First-principles data

r2SCAN run on CuGa3As2Te2 (P-4m2) finished: atomic volume = 24.9 Å³ per atom
r2SCAN+U run on triclinic Ba7La16Cu4MgPt4O40 (P1) finished: atomic volume = 15.6 Å³ per atom
r2SCAN+U run on n = 3 Ruddlesden-Popper Ca4Ti3O10 finished: atomic volume = 11.7 Å³ per atom
r2SCAN run on tetragonal TaPd7 (I4/mmm) finished: atomic volume = 15.1 Å³ per atom
HSEsol run on monoclinic Cd7BeIn16Br32 (C2/m) finished: atomic volume = 31.3 Å³ per atom
r2SCAN run on triclinic Ba7Sr8TaO4(O2)14 (P1) finished: atomic volume = 15.9 Å³ per atom
r2SCAN+rVV10 run on orpiment (As2S3) finished: atomic volume = 23.6 Å³ per atom; vs experiment: volume = 23.38 Å³/atom (diffraction)
r2SCAN+rVV10 run on orthorhombic BaDyCuTe3 (Cmcm) finished: atomic volume = 30.7 Å³ per atom
r2SCAN run on SrCaSn2 (Pmma) finished: atomic volume = 32.7 Å³ per atom
r2SCAN run on beta-LiAg (Pm-3m) finished: atomic volume = 15.6 Å³ per atom; vs experiment: volume = 15.90 Å³/atom (diffraction)
r2SCAN+rVV10 run on cubic GeMo4S8 (F-43m) finished: atomic volume = 17.8 Å³ per atom
r2SCAN run on tetragonal Nb4NiGa (P4/mcc) finished: atomic volume = 16.4 Å³ per atom
HSE06 run on baddeleyite-type NbON (P21/c) finished: atomic volume = 10.6 Å³ per atom; vs experiment: volume = 10.65 Å³/atom (diffraction)
r2SCAN+rVV10 run on yellow-phase RbSnI3 (Pnma) finished: atomic volume = 41.2 Å³ per atom; vs experiment: volume = 41.84 Å³/atom (diffraction)
r2SCAN run on Al2W3O12 (Pbcn), no spin finished: atomic volume = 15.4 Å³ per atom
r2SCAN run on tetragonal Ba16MnHf7O32 (P4/mmm) finished: atomic volume = 16.4 Å³ per atom
r2SCAN run on tetragonal Ti3Re2In (P4/mmm) finished: atomic volume = 16.3 Å³ per atom
HSE06 run on triclinic ordered Mg0.875Cd0.125AlON (P1) finished: atomic volume = 11.3 Å³ per atom
r2SCAN run on tetragonal Ba4As2Se (I-42d), spin-restricted finished: atomic volume = 35.5 Å³ per atom
rev-vdW-DF2 run on rhombohedral Ca2SeI2 (R-3m) finished: atomic volume = 33.5 Å³ per atom
revTPSS run on trigonal Sr2Ag6In (P-3m1) finished: atomic volume = 22.4 Å³ per atom
r2SCAN run on CaNiAl4 (Cmcm) finished: atomic volume = 17.4 Å³ per atom
r2SCAN run on EuPb (P4/mmm) finished: atomic volume = 31.1 Å³ per atom; vs experiment: volume = 31.31 Å³/atom (diffraction)
r2SCAN run on orthorhombic V12MnGe3 (Pmmm) finished: atomic volume = 13.2 Å³ per atom
r2SCAN run on orthorhombic ZnScCrS4 (Imma) finished: atomic volume = 19.2 Å³ per atom
r2SCAN run on FeNb3Se6 (P6322) finished: atomic volume = 20.4 Å³ per atom
HSE06 run on Hg2GeSiP4 (I-4) finished: atomic volume = 21.7 Å³ per atom
PBE0 run on AgZr7O16 (P1) finished: atomic volume = 11.3 Å³ per atom
r2SCAN run on orthorhombic Cu2GeTe3 (Imm2) finished: atomic volume = 26.8 Å³ per atom
r2SCAN+rVV10 run on monoclinic La6Ir3Ag (P2_1/m) finished: atomic volume = 29.7 Å³ per atom
r2SCAN+rVV10 run on trigonal Ca3Ag2Zn2P4 (P-3m1) finished: atomic volume = 20.0 Å³ per atom
r2SCAN+U run on monoclinic Mn2V3O8 (C2/m) finished: atomic volume = 11.0 Å³ per atom